Al7W12TcO48 (P1, triclinic) by HSE06 → calculated E_gap 1.86 eV
Ni3Pt7 (C2/m, monoclinic), (310)-oriented surface by r2SCAN → surface energy per unit area 1.83 J m-2
CaAg2 (Imma, orthorhombic) by r2SCAN → K_0 56 GPa
Sc8CoZn2 (C2/m, monoclinic) by r2SCAN → mass density 4.00 g/cc, ΔE vs. competing phases 28 meV atom⁻¹, cohesive energy E_c 3.82 eV per atom, density of states at the Fermi energy 0.56 per eV per atom
ZrNb2C2 (R-3m, rhombohedral), (01-15)-oriented surface by r2SCAN → workfunction 4.02 eV
Gd2Si2O7 (P-1) by r2SCAN → V/N 12.3 Å³/atom [experimental value: volume = 12.29 Å³/atom (diffraction)]
chalcopyrite ZnSnAs2, (100)-oriented surface by r2SCAN → surface energy per unit area 0.71 J m-2
KCu3S2 (C2/m, monoclinic) by r2SCAN → magnetization M 0.00 μ_B/atom
BaGa2I6 (P42/m) by r2SCAN+rVV10 → V/N 46.2 Å³/atom
NiTe (R-3m), (0001) surface by RPBE → oxygen adsorption energy calculated with the RPBE functional 2.395 eV, OOH adsorption energy using the revised PBE functional of Hammer, Hansen and Nørskov 4.41 eV, relative adsorption energy E_ad(O) − E_ad(OOH) at the RPBE level -2.02 eV
GdCoIn5 (P4/mmm, tetragonal), (112)-oriented surface by r2SCAN (remark: on (112), O next to Gd, H to Gd and In) → r2SCAN H2O* dissociation barrier 0.89 eV, dissociative adsorption barrier of gas-phase H2O (r2SCAN) 0.08 eV, final-state energy for H2O dissociation onto adjacent sites (r2SCAN) -0.93 eV, E_TS for H2O dissociation in r2SCAN 0.082 eV
WRu2Be (Fm-3m, cubic) by r2SCAN → V/N 13.1 Å³/atom
Cd4MnTeSe4 (I-4) by r2SCAN+rVV10 → elongation of the Wulff shape 1.04, flatness of the equilibrium crystal habit 1, relative area of the most exposed facet family in the Wulff construction 63 %, area-weighted mean surface energy from the Wulff construction 0.48 J m-2, E_f of a 5 nm nanoparticle -0.596 eV per atom, Wulff shape sphericity Ψ 0.92
ScNbO4 (C2/c, monoclinic) by r2SCAN → static relative permittivity 28.4
Cu2GaAlTe4 (I-4), (100) surface by the study of adsorption in HSE06 (starting from r2SCAN+rVV10's structures) → oxygen adsorption energy calculated with the HSE06 hybrid functional 0.44 eV, sulfur adsorption energy calculated with the HSE06 hybrid functional -1.07 eV, E_ads(O) − E_ads(S) (HSE06) 1.52 eV
Zr5Al3C (P63/mcm, hexagonal), (11-22)-oriented surface by r2SCAN → workfunction 3.62 eV
BaAg4 (C2/m, monoclinic) by r2SCAN → ΔE_f -0.15 eV per atom
Cu2BeSnTe4 (I-42m, tetragonal) by HSE06 → calculated E_gap 0.31 eV
ScNi5 (F-43m, cubic) by r2SCAN → largest atom-resolved magnetic moment 0.87 μ_B, net magnetization 0.36 T, magnitude of the spin polarization at the Fermi level 79 %, energy by which FM order is favored over the best competing order 17 meV per magnetic atom
NbWB (Cmcm), (010) surface by r2SCAN → surface energy per unit area 3.34 J m-2
stannite-type CuZn2GaS4 by r2SCAN → mass density 4.27 g/cc, ΔE vs. competing phases 3 meV atom⁻¹, cohesive energy E_c 3.52 eV per atom
Ca3Al3N5 (P-1) by r2SCAN+rVV10 → ΔE_f -1.46 eV per atom
CdInPS (R3m, rhombohedral) by the study of doping limits (r2SCAN+rVV10, against HSE06's band edges) → n-type doping limit below the CBM -0.37 eV, E_F − E_V at the p-type doping limit 0.44 eV
SrZnSbF (P4/nmm) by r2SCAN → K_0 51 GPa
Ba2SrTeO6 (R-3, rhombohedral), V_O^{0} center, in the oxygen-rich limit by HSE06 → formation energy 3.78 eV
CuAu-ordered Ga2SbAs (P-4m2) by HSE06+D3 → calculated E_gap 0.77 eV [experimental value: GaAs0.5Sb0.5 (alloy, F-43m): band gap = 0.81 eV]
GdCo2Ni2B (Cmm2, orthorhombic) by r2SCAN → calculated E_gap 0.00 eV
BaPbBi4Nb4O18 (Amm2, orthorhombic) by r2SCAN → magnetization M 0.00 μ_B/atom
K2(ClO4)Cl (P4/nmm, tetragonal) by r2SCAN → V/N 22.6 Å³/atom [experimental value: K2(ClO4)Cl (Cmcm): volume = 18.07 Å³/atom (293 K, diffraction)]
Cd3BeS4 (I-42m, tetragonal) by r2SCAN, averaged at 300 K, over all directions → mean hole effective mass m_h* 0.87 m_e
Sr15Cu8CoO24 (C2, monoclinic) by r2SCAN+U → ΔE_f -2.26 eV per atom
BiGa3(NO2)4(NO3)16 (I-4) by HSE06+D3 → ΔE_f -0.37 eV per atom